Calculated properties

Task: estimate the PBE result for HfNF in F4̄3m (-1.2% uniaxial deformation along [111]).
Answer: volume 11.6 Å³ per atom

Task: estimate the SevenNet-l3i5 (machine-learned potential) result for SrFeCO2 in P4/mmm (+2.4% biaxial strain in the (100) plane).
Answer: volume 12.3 Å³ per atom

Q: What does PBEsol give for PbSiO₄ in I4̄?
A: The volume is 18.1 Å³ per atom.

Q: What does PBE give for Au₂CuIn in P4/mmm (ε_biax = +1% in the (001) plane)?
A: The volume is 17.6 Å³ per atom.

Task: estimate the PBE result for GeSc₂Se₂Te₂ in Imm2 (4 GPa).
Answer: volume 24.9 Å³ per atom

Q: What does GFN1-xTB (tight binding) give for Ga2InN3 in P-3m1?
A: The volume is 12.0 Å³ per atom.

Task: estimate the PET-OMat-S (machine-learned potential) result for Ru₃Ir in Pmm2 (ε_biax = +4.5% in the (001) plane).
Answer: volume 14.8 Å³ per atom

Q: What does PBE+D3(BJ) give for SnSSe in P6₃mc (ε_biax = +0.8% in the (0001) plane)?
A: The volume is 24.2 Å³ per atom.

Task: estimate the PBEsol result for LiLaVAs₂ in Pmmm (ε_biax = +1.2% in the (100) plane).
Answer: volume 19.4 Å³ per atom

Q: What does r2SCAN+rVV10 give for Ge5C7 in P3m1 (at 2 GPa)?
A: The volume is 11.2 Å³ per atom.

Task: estimate the PET-MAD-S 1.6+D3(BJ) (machine-learned potential) result for GaAlPSb in R3m.
Answer: volume 24.1 Å³ per atom

In experiments on LuIn3 (Pm-3m), the volume is 23.59 Å³/atom (diffraction).
Task: estimate the PBE result for LuIn₃ in Pm3̄m.
Answer: volume 24.5 Å³ per atom

As measured, KMgH3 (Pm-3m) has a volume of 13.04 Å³/atom (diffraction).
Q: What does PBE give for perovskite KMgH₃?
A: The volume is 13.0 Å³ per atom.

Task: estimate the PBE result for GeSn₄C in Imm2.
Answer: volume 26.9 Å³ per atom

Q: What does r2SCAN give for ZrTi₃NbN₅ in I4mm?
A: The volume is 10.4 Å³ per atom.

Q: What does PBEsol give for YScAl₂N₄ in R3̄m?
A: The volume is 10.5 Å³ per atom.

Q: What does r2SCAN give for perovskite YGaO₃?
A: The volume is 11.0 Å³ per atom.

Q: What does r2SCAN give for Ba3SrMo4O16 in P1?
A: The volume is 16.2 Å³ per atom.

Q: What does GFN1-xTB (tight binding) give for Ge₂Si₃ in R3m?
A: The volume is 22.8 Å³ per atom.

Experimentally, unstrained Zn2SiO4 (R-3) has a volume of 12.42 Å³/atom (diffraction).
Task: estimate the MACE-MPA-0 (machine-learned potential) result for Zn₂SiO₄ in I4̄2d (+2.4% uniaxial deformation along [001]).
Answer: volume 11.9 Å³ per atom

Q: What does SevenNet-0 (machine-learned potential) give for FeCo3PdNi3 in P-4m2 (-2.4% uniaxial strain along [001])?
A: The volume is 11.4 Å³ per atom.

Q: What does PET-OMat-S (machine-learned potential) give for MnCo₆Pt in P4/mmm (+2% uniaxial deformation along [110])?
A: The volume is 11.8 Å³ per atom.

Q: What does PET-OMat-S+D3(BJ) (machine-learned potential) give for Sn₅Ge₆Si₃ in R3m (ε_biax = -1.5% in the (0001) plane)?
A: The volume is 25.9 Å³ per atom.

Q: What does revPBE give for HfTiB2 in Pmc21 (+2% uniaxial strain along [100])?
A: The volume is 12.2 Å³ per atom.